Simulation summary

Q: What does r2SCAN give for Ba2GeS4 [#62]?
A: The volume is 28 Å³ per atom.
Measurements on it find a volume of 26.92 Å³/atom (diffraction).

Task: estimate the r2SCAN result for the (001) As2BK3 surface [#15].
Answer: surface energy 0.3 J/m²

Task: estimate the r2SCAN result for the (133) surface of BaRh2Ga2 [Fddd].
Answer: surface energy 1.2 J/m²

Q: What does Boltzmann equation in r2SCAN+U give for Al2Si2O7 [C2/c]?
A: The share of the lattice thermal conductivity that is tunnelling between modes at 300 K by the Boltzmann equation in r2SCAN+U is 2.49 %, the ratio of the best direction's lattice thermal conductivity to the worst's at 300 K by the Boltzmann equation in r2SCAN+U is 1.20, the lattice thermal conductivity in its worst direction at 300 K by the Boltzmann equation in r2SCAN+U is 20.09 W/(m K), the mean width of the phonons, as a share of their frequency, at 300 K by the Boltzmann equation in r2SCAN+U is 0.74 % and the mean lattice thermal conductivity in r2SCAN+U at 300 K is 21.8 W/(m K).

Q: What does a model fitted to full electron-phonon transport (PBEsol, on bands fitted to HSE06's) give for MgMoN2 [#194]?
A: The best power factor with holes, as a mean over directions, by a model fitted to full matrix elements is 19 μW/(cm K²).

Q: What does r2SCAN+U give for Li4Mn3O16V3W2 [#8] (gap: own, wavelength: 589, thickness: 500)?
A: The calculated height of the onset of absorption above the band gap is 0.27 eV, the calculated Kane energy of the transition across the least direct gap is 0.02 eV, the refractive index at 589 nm is 2.41 and the birefringence at 589 nm is 0.384.

Q: What does optB86b-vdW give for ZnP2 [P63/mmc]?
A: The net moment is 0.0 μB per atom.

Task: estimate the r2SCAN+rVV10 result for the (001) surface of ZrSn2 [Fddd].
Answer: surface energy 1.5 J/m²

Q: What does r2SCAN give for B2Bi2Rh6Sn3 [#189]?
A: The net moment is 0.0 μB per atom.

Q: What does r2SCAN give for Y6VO12 [R-3]?
A: The net moment is 0.1 μB per atom.

Task: estimate the PBEsol+DMFT at 600 K with no U on the anions result for langasite-type Fe3O14SbSi2Sr3.
Answer: photon energy at which an insulator's absorption reaches 5 per μm by DMFT 4.4 eV, absorption coefficient at 633 nm by DMFT 0.0 per μm, reflectance at 633 nm by DMFT 9 %, gap of the paramagnet in DMFT's optics 2.8 eV and solar absorptance of a 200 nm film by DMFT 1.4 %

Q: What does r2SCAN+rVV10 give for O5Te2 [#4]?
A: The volume is 14 Å³ per atom.
When O5Te2 (P21) is measured, the volume is 13.85 Å³/atom (diffraction).

Q: What does PBE0 give for PoO2 [Fm-3m]?
A: The volume is 13 Å³ per atom.
Experimentally, it has a volume of 15.33 Å³/atom (diffraction).

Q: What does r2SCAN give for Al3Fe2 [#139]?
A: The calculated band gap is 0.0 eV.

Q: What does r2SCAN give for YNi4B [P6/mmm]?
A: The density is 7.62 g/cm³, the energy above competing phases is -22 meV/atom, the cohesive energy is 5.28 eV/atom and the states at Fermi level is 0.38 per eV per atom.

Q: What does r2SCAN+rVV10 give for the (112) BiTe7Y4 surface [#115]?
A: The work function is 4.3 eV.

Q: What does r2SCAN give for Bi5O12Zr2 [#12]?
A: The volume is 15 Å³ per atom.

Q: What does r2SCAN+U, with HSE06's ε∞ give for Sr2Mn(OH)6 [P21/c]?
A: The static permittivity is 14.

Q: What does r2SCAN give for Cu3ScSe3 [R-3]?
A: The net moment is 0.0 μB per atom.

Q: What does r2SCAN give for BiRhS [#198]?
A: The electronic permittivity by r2SCAN is 24.58.

Task: estimate the r2SCAN result for Cl4GdLi [#88].
Answer: density 3.68 g/cm³, energy above competing phases 1 meV/atom and cohesive energy 4.22 eV/atom

Task: estimate the r2SCAN result for Cs2Li2As [P-3m1].
Answer: width of the clear window above the lowest plasmon 0.02 eV, width of the hyperbolic range of photon energy 0.32 eV, chroma C* 12, lightness L* 44, redness a* 10 and yellowness b* -6

Task: estimate the r2SCAN, of the electrons alone, at long wavelengths result for CuNa2P [#63].
Answer: birefringence 1.147 and refractive index 2.982

Q: What does the Boltzmann equation for a metal (on r2SCAN's electron-phonon coupling, with PBEsol's spin-orbit correction) give for Se2Te2Y3 [#12]?
A: The mean free path of electrons at 300 K in r2SCAN, with any correction for spin-orbit coupling is 8.5 nm, the phonon-limited resistivity at 300 K in r2SCAN, with any correction for spin-orbit coupling is 41.32 μΩ cm, the resistivity at 300 K of a square wire 8 nm wide in r2SCAN, with any correction for spin-orbit coupling is 56.6 μΩ cm, the Drude lifetime of the electrons at 300 K in r2SCAN, with any correction for spin-orbit coupling is 13.0 fs, the ratio of the highest to the lowest resistivity by direction is 1.79 and the phonon-limited resistivity at 300 K along the best direction is 31.70 μΩ cm.

Q: What does r2SCAN give for B2La3N3Ni2 [#139]?
A: The spread of the superconducting gap over the Fermi surface in r2SCAN, with any correction for spin-orbit coupling is 69 %, the London penetration depth without defects in r2SCAN, with any correction for spin-orbit coupling is 57 nm, the coherence length without defects in r2SCAN, with any correction for spin-orbit coupling is 360 nm, the product of λ and the phonons' mean square energy in r2SCAN, with any correction for spin-orbit coupling is 651 meV² and the logarithmic mean energy of the phonons that couple in r2SCAN, with any correction for spin-orbit coupling is 26.7 meV.

Q: What does r2SCAN+rVV10 give for the (101) surface of Ba3In2O6 [I4/mmm]?
A: The surface energy is 0.9 J/m².

Q: What does r2SCAN give for AuLi3Tl2 [#123]?
A: The net moment is 0.0 μB per atom.

Task: estimate the HSE06 result for Ba2SnTe3 [#12].
Answer: calculated least direct gap 2.31 eV

Q: What does an optimally tuned hybrid (PBE-based) give for Ba7O19W4 [#12]?
A: The tuned share of exact exchange at short range is 22.7 % and the spread of the Wannier function that it's tuned on is 1.55 Å².

Task: estimate the r2SCAN+rVV10 result for CHf2N4 [#164].
Answer: net moment 0.0 μB per atom

Q: What does r2SCAN give for the (103) CFe8 surface [#139]?
A: The surface energy is 2.4 J/m².

Q: What does r2SCAN give for the (0001) In6O12Re surface [#148]?
A: The work function is 4.6 eV.